Calculated properties

Fe<sub>2</sub>O<sub>5</sub>As (I4<sub>1</sub>md) was studied in r2SCAN+U, where its formation energy per atom equals -1.55 eV/atom.
spinel Sc<sub>2</sub>ZnS<sub>4</sub> was studied in HSE06, on the structure from r2SCAN, of the electrons alone, at long wavelengths, where its n (HSE06) equals 2.479 and its birefringence at the HSE06 level equals 0.000.
Within r2SCAN meta-GGA, MnCd<sub>3</sub>S<sub>4</sub> (P-43m) is found to have a crystallographic density D<sub>x</sub> of 4.42 g/cm³, an energy relative to competing phases of 12 meV atom⁻¹ and an atomization energy per atom of 3.16 eV/atom.
Within r2SCAN+rVV10, Tl<sub>2</sub>SeBr<sub>4</sub> (I4/mmm) is found to have a formation energy per atom of -0.58 eV/atom.
TaGaO<sub>4</sub> (I4<sub>1</sub>md) was studied in r2SCANh, where its calculated bandgap equals 3.85 eV. Measurements on TaGaO4 (P2/c) find a band gap of 4.61 eV (powder, diffuse reflectance).
scheelite-type NH<sub>4</sub>ReO<sub>4</sub> was studied in r2SCAN+rVV10, where its formation energy per atom equals -1.19 eV/atom. Measurements on it find a formation enthalpy of -945.6 kJ/mol (298 K).
Within G0W0 from r2SCAN, LiPO<sub>3</sub> (Pbcm) (start: r²SCAN) is found to have a lowest direct QP gap from one-shot GW starting from r2SCAN of 10.02 eV and a direct QP gap minus fundamental QP gap (G_0W_0 from r2SCAN) of 0.18 eV.
Within DFT (PBE), ErCrB4 (Cmmm) (remark: 4f moments left out) is found to have a maximum magnetic moment on an individual atom of 0.92 Bohr magnetons, a net magnetization of 0.00 T, an abs(P(E<sub>F</sub>)) of 0.0 % and a magnetic energy difference ΔE = E<sub>other</sub> − E<sub>FM</sub> (lowest-energy other order) of -43 meV per magnetic atom.
ScAgS<sub>2</sub> (R3m) was studied in DD-r2SCANH with spin-orbit coupling, where its calculated bandgap equals 2.35 eV.
Tl3MoBr5 (C2/m) was studied in r2SCAN+U, where its crystallographic density D<sub>x</sub> equals 5.63 g/cm³.
Within r2SCAN+rVV10, CsKSnI (I-42m) is found to have a volume of 53.3 Å3/atom.
Within HSE06 hybrid DFT, zircon-type CeSiO<sub>4</sub> is found to have a net magnetic moment μ of 0.00 Bohr magnetons per atom.